Simulation summary

Formula, Space group, Case, Theory, Remark, Result, measured
CuAlTe2, I-42d, -, HSE06 hybrid DFT, -, calculated largest E_g near the Fermi energy 2.281 eV; calculated HOMO-LUMO energy gap ΔE_HL 2.281 eV, "band gap 2.18 eV (single crystal, 80 K, absorption edge from transmission and reflection)"
CdHg2SeTe2, Imm2, "neutral Te interstitial, 30-atom cell, from the pure elements", rev-vdW-DF2, doubtful: it includes the strain energy of another functional's geometry, E_f 1.20 eV, -
SrAuF₄, I4/mcm, "chlorine at the fluorine position, 1 of 16 replaced", SevenNet-l3i5 (machine-learned potential), -, substitution energy E_sub 1.76 eV, -
NiZnAl4, I41/amd, "(110) surface, 8.2 Å film", BEEF-vdW, -, density of states within about 0.2 eV of the Fermi energy 0.446 states/eV per atom, -
Mn₂GeBr₆, C2/m, "sheet, number of layers: 2", rVV10, -, EA 4.57 eV, -
NaLiBe2P2, P-3m1, "neutral Li vacancy, 54-atom cell, from the pure elements", mBEEF, doubtful: it includes the strain energy of another functional's geometry, E_f 2.59 eV, -
LaYCu2O4, P-3m1, "(11-20) surface, 7.3 Å film", HISS+SOC, doubtful: it includes the strain energy of another functional's geometry, specific surface energy 0.83 J/m^2, -
beta′-molybdenum trioxide, -, "zirconium at the molybdenum position (site 2 of 2), 1 of 8 replaced", HISS, doubtful, calculated largest E_g near the Fermi energy 2.750 eV, "undoped MoO3 (orthorhombic layer structure, Pbnm, Pnma): band gap 3.05 eV (298 K)"
minium (red lead), -, "niobium at the lead position (6-fold site), 1 of 12 replaced", r²SCAN+rVV10, doubtful, calculated largest E_g near the Fermi energy 0.517 eV, undoped Pb3O4 (P42/mbc): band gap 2.1 eV (diffuse reflectance spectroscopy)
ordered In₀.₅Ga₀.₅Se₀.₅Te₀.₅, P3m1, "sheet, number of layers: 3", HISS, doubtful, EA 5.05 eV, -
LuS2, P21/c, -, SevenNet-0 (machine-learned potential), -, atomic volume 19.2 Å³/atom, -
TlCr5Se8, C2/m, -, DFT (PBEsol), doubtful: it relaxed to a cell whose proportions differ from the given one's by over 8%, maximum local spin moment 2.901 Bohr magnetons, -
B₂S₂O₉, C2, "sheet, layer number N = 1", rVV10, -, ionization potential (IP) 9.53 eV, -
MgLa₂Y, P4mm, "(110) face, 10.4 Å slab", BLYP, doubtful: it includes the strain energy of another functional's geometry, specific surface energy 0.71 J/m^2, -
Zr4SnC2Se, P-6m2, "(11-20) surface, 6.8 Å film", r2SCAN meta-GGA, -, density of states within about 0.2 eV of the Fermi energy 0.585 states/eV per atom, -
V4W, R-3m, -, DFT (PBEsol), -, single-crystal elastic constant C33 281.1 GPa; single-crystal elastic constant C44 71.45 GPa; VRH Poisson's ratio 0.384; aggregate compressional wave velocity V_P 5.538 km/s; S-wave velocity of the polycrystalline material 2.404 km/s; Debye temperature from elastic constants 339.7 K, -
nickel metavanadate (NiV₂O₆), Amm2, "(010) face, 10.7 Å slab", mBEEF, -, EA 6.63 eV, -
MnTeMoO₆, P2₁2₁2, "sheet, layer number N = 1", rVV10, not the ground state, cleavage energy E_cl 0.57 J/m^2, -
ScAgGa, P31m, -, DFT-LDA, -, density of states within about 0.4 eV of the Fermi energy 0.519 states/eV per atom, -
ordered Zr₀.₅Ti₀.₅Se₂, P2/m, "cerium at the zirconium position, 1 of 4 replaced", r2SCAN meta-GGA, doubtful: it includes the strain energy of another functional's geometry, substitution energy E_sub -0.19 eV, -
Ti3VC3, Cmcm, "(001) surface, 8.6 Å film", HSE06 hybrid DFT, -, calculated E_gap 0.00 eV, -
Li4SrBi2, R-3m, "(11-20) surface, 9.5 Å film", HSE06 hybrid DFT, -, calculated E_gap 1.20 eV, -
Cd2HgTe3, Cc, "(010) surface, 20.7 Å film", optB88-vdW, doubtful: it includes the strain energy of another functional's geometry, specific surface energy 0.30 J/m^2, -
Cd₂OTe, I4̄2d, -, SevenNet-l3i5 (machine-learned potential), -, atomic volume 24.7 Å³/atom, -